At the PBEsol level, Al2CoIr2FeZr2 (space group P-4m2) (uniaxially strained by +1% along [001]) shows a total magnetic moment per atom of 0.09 μB/atom.

At the r²SCAN level, ordered PdGe0.5Si0.5 (space group Pmc2_1) shows an electronic density of states near the Fermi level (within about 0.2 eV) of 0.274 states/eV per atom.

At the PET-OMat-S (machine-learned potential) level, Al2Cu3Ti5 (space group P3m1) shows a lowest Γ-point phonon frequency excluding acoustic modes (imaginary reported as negative) of 37.63 cm⁻¹.

According to HSE06, V2Ni12Si7 (space group P-3) (on the lattice of Hf2Ni12Si7) has an electronic density of states near the Fermi level (within about 0.4 eV) of 0.257 states/eV per atom, a spin polarization P close to the Fermi level of -41.79 % and a maximum local spin moment of 2.468 μB.

At the PET-OMAD-S (machine-learned potential) level, alpha-cristobalite germania (space group P4_12_12) (uniaxially strained by -2% along [100]) shows a V/N of 14.6 Å³/atom. In the lab, unstrained GeO2 (P42/mnm) shows a volume of 9.21 Å³/atom (diffraction).

According to HSE06, In4AuCoSr2 (space group Amm2) has a V/N of 24.8 Å³/atom.

According to PBEsol, Au7In2Ga2 (space group C2/m) has a bulk modulus B of 102 GPa.

At the r²SCAN level, CsKPb2As2 (space group P3m1) shows a reciprocal of the direction-averaged inverse hole effective mass of 0.416 m_0, a shear modulus (VRH average) of 13.41 GPa, a Hill-averaged Young's modulus of 33.69 GPa, a second-order elastic constant C11 of 44.06 GPa and a second-order elastic constant C12 of 16.11 GPa.

According to HSE06+D3, C10H18 (space group P21/c) (at 2 GPa) has a calculated band gap of 7.76 eV.

At the r²SCAN level, Ga5P2AsSb2 (space group I-4m2) (-1% biaxial strain in the (001) plane) shows a calculated E_g^dir of 0.680 eV.

At the OFR2 level, Al5Mo (space group P321) (remark: doubtful: it includes the strain energy of another functional's geometry) shows a ΔH_f of -0.24 eV per atom.

At the LDA level, HfTiZr2Pt2Si6 (space group Cm) shows a calculated band gap of 0.00 eV.

According to HSE06, Zn7PbO8 (space group P3m1) ((0001) biaxial strain, ε_∥ = +4.5%, ε_⊥ = 0) has a calculated band gap of 2.04 eV.

At the r²SCAN level, ordered AlP0.125As0.5Sb0.375 (space group R3m) shows a V/N of 24.9 Å³/atom.

According to PBEsol, BaCa2Cu2Ga2 (space group R-3m) has an electronic density of states near the Fermi level (within about 0.2 eV) of 0.752 states/eV per atom.

At the r²SCAN level, InCo2Mn (space group Fm-3m) shows a V/N of 13.5 Å³/atom.